Simulation summary

According to r²SCAN+D3, orthorhombic LaGaO3 (Pnma) has a static relative permittivity of 26.2. Measurements on LaGaO3 (Pnma) find a static permittivity of 25 (single crystal).
At the r²SCAN+rVV10, corrected for spin-orbit coupling level, Ba$_{6}$SbB$_{3}$S$_{12}$ (P2$_{1}$/c) shows an E$_{form}$ of -1.66 eV/atom.
According to revPBE+D3, BaGa2Ge2O8 (P21/c) has an E$_{form}$ of -1.97 eV/atom.
According to DFT-LDA, cubic SnCsCl$_{3}$ (Pm$\bar{3}$m) has an E$_{form}$ of -1.61 eV/atom.
At the PBE0 level, ε-FeSi (P213) shows an isotropic shear modulus of 127 GPa, a polycrystalline elastic modulus E of 301 GPa, a polycrystalline Poisson's ratio ν of 0.181, an elastic stiffness constant C$_{11}$ of 308 GPa, an elastic stiffness constant C$_{12}$ of 81.1 GPa and an elastic stiffness constant C$_{13}$ of 81.1 GPa. Experimentally, FeSi (P213) has a shear modulus of 116.5 GPa (ultrasonic interferometry with synchrotron X-rays), a Young's modulus of 312 GPa (polycrystal, 273 K, flexural resonance), a C11 of 316.7 GPa (single crystal, 300 K) and a C12 of 112.9 GPa (single crystal, 292.8 K, ultrasonic pulse-echo).
At the vdW-DF-cx level, Na$_{2}$O$_{2}$ (P$\bar{6}$2m) shows an a of 6.245 Å and a unit-cell parameter c of 4.490 Å. In experiments on it, a = 6.22, c = 4.47 Å.
At the HSE06+D3 level, Zn2Te3O8 (C2/c) shows an electronic dielectric constant of 3.88.
At the optB86b-vdW level, perovskite MnNaF$_{3}$ shows a local spin moment on Mn of 4.14 μ_B.